Simulation summary

PET-OMat-S (machine-learned potential) run on GeSi2N4 (P21/m), +0.5% biaxial strain in the (100) plane finished: volume = 11 Å³ per atom
GFN1-xTB (tight binding) run on CoNiSi4 (P4/mmm) finished: volume = 14 Å³ per atom
GGA-PBEsol run on TiNbN2 (P4/mmm) finished: volume = 10 Å³ per atom
PBE+D3(BJ) run on Ti2Pt3SSe9 (P3m1) finished: volume = 20 Å³ per atom
GGA-PBEsol run on YFe3GaBi (P-6m2), -1.5% axial strain in the [1-100] direction finished: volume = 17 Å³ per atom
EAM (force field) run on D022 tantalum trialuminide finished: volume = 17 Å³ per atom; vs measured: volume = 15.75 Å³/atom (293 K, diffraction)
EAM (force field) run on Ni5Cu3Al4 (P3m1), at 10 GPa finished: volume = 12 Å³ per atom
rev-vdW-DF2 run on InScAsI (P-6m2) finished: volume = 32 Å³ per atom
PET-OMAD-S (machine-learned potential) run on MgCu2VO4 (P-6m2), (0001)-plane biaxial strain: -0.5% finished: volume = 11 Å³ per atom
GGA-PBE run on Cs2Na2Sb2O5 (Cm) finished: volume = 26 Å³ per atom
GGA-PBEsol run on ordered GeTe0.5Se0.5 (R3m) finished: volume = 24 Å³ per atom
GGA-PBEsol run on ordered Sn0.25Si0.75O2 (Cmmm), +2.4% axial strain in the [100] direction finished: volume = 9 Å³ per atom
r²SCAN+D3(BJ) run on InGa6Sb7 (Imm2), +1.5% axial strain in the [010] direction finished: volume = 29 Å³ per atom
Tersoff (force field) run on 2H-SiC (P63mc), -2% biaxial strain in the (0001) plane finished: volume = 10 Å³ per atom; vs measured: unstrained SiC (P63mc): volume = 10.34 Å³/atom (diffraction)
vdW-DF-C09 run on LiSbBr4 (R-3m) finished: volume = 26 Å³ per atom
GFN1-xTB (tight binding) run on ordered Si0.5Ge0.5 (Pmma) finished: volume = 23 Å³ per atom
SevenNet-0 (machine-learned potential) run on BaNiO3-type barium titanium sulfide finished: volume = 24 Å³ per atom; vs measured: volume = 22.92 Å³/atom (diffraction)
rev-vdW-DF2 run on alpha-tin monoxide finished: volume = 18 Å³ per atom; vs measured: volume = 17.46 Å³/atom (diffraction)
SevenNet-l3i5+D3(BJ) (machine-learned potential) run on ordered MoS1.25Se0.75 (Pm), Pm ordering, 25% unlike pairs finished: volume = 18 Å³ per atom
PET-OMat-S (machine-learned potential) run on GdCoNi4 (Cmmm) finished: volume = 14 Å³ per atom
rigid-ion Morse (force field) run on ordered Mg0.5Zn0.5O (P-4m2), (001)-plane biaxial strain: -3% finished: volume = 12 Å³ per atom
GGA-PBE run on CdSnO3 (Cm), -1% biaxial strain in the (100) plane finished: volume = 13 Å³ per atom
PET-OMAD-S (machine-learned potential) run on CdZnS2 (P-4m2) finished: volume = 22 Å³ per atom
GFN1-xTB (tight binding) run on CSi7 (R3), -1.5% uniaxial strain along [11-20] finished: volume = 17 Å³ per atom